Simulation summary

Compound & Space group & Theory & Volume [Å³/atom] & measured \\
\hline
CuBiTe$_2$ & Pnma, orthorhombic & r²SCAN+rVV10 & 29.7 & - \\
C$_{10}$H$_{14}$N$_2$O$_4$Se & P2$_1$, monoclinic & r²SCAN+rVV10 & 8.9 & - \\
InAuCa$_4$ & C2/c, monoclinic & DFT-r2SCAN & 32.9 & - \\
ordered K$_{0.5}$Na$_{0.5}$HgBr$_3$ & R$\bar{3}$, rhombohedral & r²SCAN+rVV10 & 33.6 & - \\
Nb6AlSb & Pm-3 & DFT-r2SCAN & 17.9 & - \\
RhCe & Cmcm, orthorhombic & DFT-r2SCAN & 21.6 & - \\
ordered Ta$_5$Se$_{0.5}$S$_{1.5}$ & P4mm, tetragonal & r²SCAN+rVV10 & 17.4 & - \\
Zn$_2$Rh$_2$SrB & P4/mmm, tetragonal & DFT-r2SCAN & 16.6 & - \\
C$_8$H$_9$I$_3$O$_2$Te & P$\bar{1}$, triclinic & r²SCAN+rVV10 & 15.1 & volume = 15.50 Å³/atom (293 K, diffraction) \\
Ce$_2$SiBr$_2$ & R$\bar{3}$m, rhombohedral & r²SCAN+rVV10 & 32.1 & - \\
PuLiKCl$_5$ & C2/c, monoclinic & r²SCAN+U & 30.4 & - \\
CrTiGe & Pnma, orthorhombic & DFT-r2SCAN & 15.2 & - \\
half-Heusler BiRhHf & - & DFT-r2SCAN & 21.6 & - \\
SrPbCdO4 & P2/m & DFT-r2SCAN & 14.5 & - \\
ReSrO$_4$Cl & C2/m, monoclinic & DFT-r2SCAN & 20.7 & - \\
MoNbMgO$_6$ & P4$_2$nm, tetragonal & r²SCAN+U & 11.2 & - \\
La2IrPd3Ga4 & P-4m2 & DFT-r2SCAN & 19.3 & - \\
MnPt4 & C2/m & DFT-r2SCAN & 15.1 & - \\
Zn$_3$Ag$_2$Ba$_2$ & C2/m, monoclinic & DFT-r2SCAN & 27.3 & - \\
Ga$_3$Mg$_5$Sr$_2$ & P$\bar{4}$m2, tetragonal & DFT-r2SCAN & 25.4 & - \\
Fr2AmO4 & I4/mmm & DFT-r2SCAN & 21.5 & - \\
Y11Ag4In9 & Cmmm & DFT-r2SCAN & 25.3 & - \\
HgSr$_2$AsP & Cmc2$_1$, orthorhombic & r²SCAN+rVV10 & 27.5 & - \\
Ni$_7$Er$_3$B$_2$ & P6$_3$/mmc, hexagonal & DFT-r2SCAN & 12.8 & volume = 13.11 Å³/atom (diffraction) \\